formula & symmetry & functional & remark & E_form [eV/atom] & experiment \\
\hline
orthorhombic CrSmO₃ & - & vdW-DF-cx & - & -2.92 & - \\
Nb₂Rb₃AsSe₁₁ & Cc & optB86b-vdW & - & -0.76 & - \\
Co2B & I4/mcm & PET-OMat (a learned potential that was trained on PBE), at its own relaxed structure and not DFT's & - & -0.26 & - \\
Zr₂Ba₃S₇ & P4₂/mnm & vdW-DF3-opt2 & - & -2.02 & - \\
FeB-type LaSi & - & r2SCAN meta-GGA & - & -0.79 & formation enthalpy -130 kJ/mol (298 K) \\
Ru₄CeSb₁₂ & Im-3 & DFT (PBEsol) & - & -0.34 & - \\
CuHgSe₂O₆ & P2₁/c & DFT (PBE) & it relaxed far from the starting structure & -0.65 & - \\
rock-salt MnO & - & PBE+D3 & D3 may have made this false & -1.40 & formation enthalpy -385.2 kJ/mol (powder, tabulated thermochemical value) \\
spinel Cr₂ZnS₄ & - & r2SCAN meta-GGA & - & -1.07 & - \\
L12 AlNi₃ & - & DFT (PBE) & - & -0.43 & formation enthalpy -150.8 kJ/mol (α') \\
Au₂Hf & I4/mmm & revTPSS & - & -0.57 & - \\
AgYbGe & P-62m & r2SCAN+D4 & - & -0.57 & - \\
penroseite (NiSe₂) & - & MACE-MPA-0 (a learned potential that was trained on PBE), at its own relaxed structure and not DFT's & - & -0.24 & formation enthalpy -109 kJ/mol, or -0.376 eV per atom (give or take 0.044, at 298 K) \\
Nb₂CaO₆ & Pbcn & DFT (PBE) & - & -2.87 & formation enthalpy -2664 kJ/mol (powder, 298.15 K) \\
half-Heusler SnPtTi & - & r2SCAN+rVV10 & - & -0.93 & - \\
monoclinic Cu2GeS3 & Cc & HSE06 hybrid DFT & - & -0.43 & formation enthalpy -0.3691 eV/atom (298 K, EMF with Cu4RbCl3I2 solid electrolyte) \\
rock-salt HfC & Fm-3m & LAK & - & -0.96 & formation enthalpy -54.2 kcal/mol, or -1.18 eV/atom (298 K) \\
PdMn & Pm-3m & r2SCAN+D4 & - & -0.54 & - \\
IrEuGe₃ & I4mm & AM05 & - & -0.64 & - \\
tetragonal KO₂ & I4/mmm & DFT-LDA & - & -1.12 & formation enthalpy -284.93 kJ/mol (298 K) \\
Ba₄Ge₃S₉Cl₂ & P6₃ & DFT (PBE) & - & -1.41 & - \\
beta-tungsten oxide (W₁₀O₂₉) & - & DFT (PBE) & - & -2.17 & formation enthalpy -16200 kJ/mol for W20O58 (monoclinic) \\
KVO3 & Pbcm & BLYP & - & -2.52 & formation enthalpy -1170 kJ/mol (orthorhombic) \\
alpha-Mn₂O₃ & Pbca & revTPSS & - & -1.68 & formation enthalpy -958 kJ/mol (orthorhombic) \\